## Al₅P₂As₃ [I-4m2]
HSE06 hybrid DFT results
calculated energy gap: 2.09 eV

## rocksalt cadmium(II) sulfide [Fm-3m], +1.5% [001] uniaxial strain
DD-RSH-CAM results
calculated energy gap: 1.47 eV
lab value: unstrained CdS (greenockite, P63mc): band gap 2.4 eV

## LaAlCl₆ [Fm-3m]
GW (G₀W₀@HSE06) results
remark: doubtful: the k-points may have missed a band edge, or a crossing of bands
calculated energy gap: 7.52 eV

## BeAg₂SnTe₄ [I-42m], shear strain of +1.5% between the [100] and [001] directions
DFT (PBEsol) results
calculated energy gap: 0.00 eV

## SrBiAsO₆ [P312], biaxial ε∥ = -2.4%, (0001) plane
rMGGAC results
calculated energy gap: 3.26 eV

## Ti₄Pt₄Sn₃Si [Pmm2], constrained to the Ti₄Pt₄Ge₃Si lattice
r2SCAN meta-GGA results
calculated energy gap: 1.07 eV

## T′-phase lanthanum copper oxide, biaxial ε∥ = +1%, (110) plane
HISS results
calculated energy gap: 0.00 eV

## SnSSe [P6₃mc]
HSE06+D3(BJ) results
calculated energy gap: 1.40 eV
lab value: SnSSe (alloy, P-3m1): band gap 1.59 eV (nanostructure, diffuse reflectance)

## Ta3W [Cmcm]
DFT (PBEsol) results
calculated energy gap: 0.00 eV

## InAlSb2 [P3m1], -2.25% biaxial strain in the (0001) plane
r²SCAN0 results
calculated energy gap: 1.91 eV

## SrSn₂S₃ [P-3m1]
HSE06 hybrid DFT results
calculated energy gap: 1.00 eV

## Sc₆SiGeC₂ [Fm-3m], biaxial ε∥ = -0.8%, (001) plane
HSE06 hybrid DFT results
calculated energy gap: 0.00 eV